Simulation summary

PBEsol+D3(BJ) run on AlAsSiS [P3m1] finished: ΔE_f = -0.46 eV atom⁻¹
r²SCAN run on Na2Cu2CaBi2 [R-3m] finished: ΔE_f = -0.37 eV atom⁻¹
LDA run on CaLaCu2Pb2 [P-3m1] (remark: doubtful: it includes the strain energy of another functional's geometry) finished: ΔE_f = -0.38 eV atom⁻¹
TPSS run on HfSe2 [Pca21] finished: ΔE_f = -1.22 eV atom⁻¹
MS0 run on K3Tl2Br5 [I4/mmm] (remark: doubtful: it includes the strain energy of another functional's geometry) finished: ΔE_f = -1.54 eV atom⁻¹
PBEsol run on L12 Pd3Pb finished: ΔE_f = -0.30 eV atom⁻¹; vs expt.: formation enthalpy -118.4 kJ/mol, or -0.3068 eV/atom (high-temperature direct synthesis calorimetry)
PET-OMat-S (machine-learned potential) run on Zn3Hg2S4Se [I-4m2] finished: ΔE_f = -0.52 eV atom⁻¹
HSE06 run on TiB2 [R-3m] (remark: doubtful: it includes the strain energy of another functional's geometry) finished: ΔE_f = -0.73 eV atom⁻¹; vs expt.: TiB2 (P6/mmm): formation enthalpy -323.9 kJ/mol
LDA run on Sc4Pd3 [R-3m] (remark: doubtful: it includes the strain energy of another functional's geometry) finished: ΔE_f = -0.73 eV atom⁻¹
MACE-MPA-0 (machine-learned potential) run on CdPd2Zn [Fm-3m] finished: ΔE_f = -0.44 eV atom⁻¹
r²SCAN run on Nb2Ni [P4/nmm] finished: ΔE_f = -0.09 eV atom⁻¹
r2SCAN+D3(BJ) run on Sc4Sb2Se9 [Cm] finished: ΔE_f = -1.38 eV atom⁻¹